Computed values

crystal; space group; system; measured; functional; average volume per atom [Å^3/atom]
Na2AgAs; Cmcm; -; Na2AgAs (C2221): volume = 22.60 Å³/atom (diffraction); r2SCAN; 22.7
Li12CaGe4; Im-3, #204; no spin; -; r2SCAN; 24.3
ScTiMo2C4; P-3m1, #164; -; -; PBEsol; 10.3
YReB4; Pbam, #55; -; -; r2SCAN; 10.3
Ba3H2S2Br4; R3m, #160; -; -; r²SCAN+rVV10; 30.9
SrSnS2; R-3m, #166; -; -; r2SCAN; 26.5
GaIBr4Cl4; P1, #1; -; -; rev-vdW-DF2; 32.6
NbFeB; P-62m; -; volume = 11.22 Å³/atom (diffraction); r2SCAN; 11.1
Ca2TiGeO6; P21/c, #14; -; -; r2SCAN; 10.8
RbAgCrO4; P3m1, #156; -; -; r²SCAN+rVV10; 15.6
RbVCl6; R-3; -; -; r²SCAN+rVV10; 24.9
NiPtP4; P21/c, #14; -; -; r²SCAN+rVV10; 14.5
Ge3Se2Br2; C2/c, #15; -; -; r²SCAN+rVV10; 25.9
PbPoO3; R3c, #161; -; -; r2SCAN; 16.4
rhodium dinitride (RhN2); Pnnm, #58; -; -; r2SCAN; 9.2
Ba5Hf3Sb2O15; Cm, #8; no spin; -; r2SCAN; 14.9
Fe3Pt2Ga; Cmmm, #65; -; -; r²SCAN+rVV10; 13.4
Hg4In4Pb9; I4/m, #87; -; -; r2SCAN; 28.6
AgNO3·H2O; P1, #1; -; -; r²SCAN+D4; 11.0
BiIrTe; P213, #198; -; -; rev-vdW-DF2; 23.8
Tl2ZnBr4; Pnma, #62; -; -; r²SCAN+rVV10; 32.3
LiBiI; R-3m, #166; -; -; r²SCAN+rVV10; 34.1
LiPtSb; P63mc; -; -; r2SCAN; 18.5
disilver telluride (Ag2Te); C2/c, #15; no spin; Ag2Te (P21/c): volume = 22.56 Å³/atom (297 K, diffraction); HSE06; 32.2
CsInCl2F2; P4/mmm, #123; -; -; r2SCAN; 25.5
SrAlHO2; Pmma, #51; -; -; r2SCAN; 10.8
thallium hydroxide (TlOH); P-3m1, #164; -; -; vdW-DF-cx; 17.2
Ca2ZrTiO6; R3, #146; -; -; r2SCAN; 12.3
SrZnBi2; I4/mmm, #139; -; -; r²SCAN+rVV10; 29.3
disodium triselenide (Na2Se3); Cmc21, #36; -; -; r²SCAN+rVV10; 24.1
molybdenum(IV) telluride (MoTe2); P21/m, #11; -; MoTe2 (P63/mmc): volume = 24.96 Å³/atom (diffraction); r²SCAN+rVV10; 26.1
lithium hexatitanate (Li2Ti6O13); C2/m, #12; -; volume = 12.32 Å³/atom (diffraction); r²SCAN+rVV10; 12.3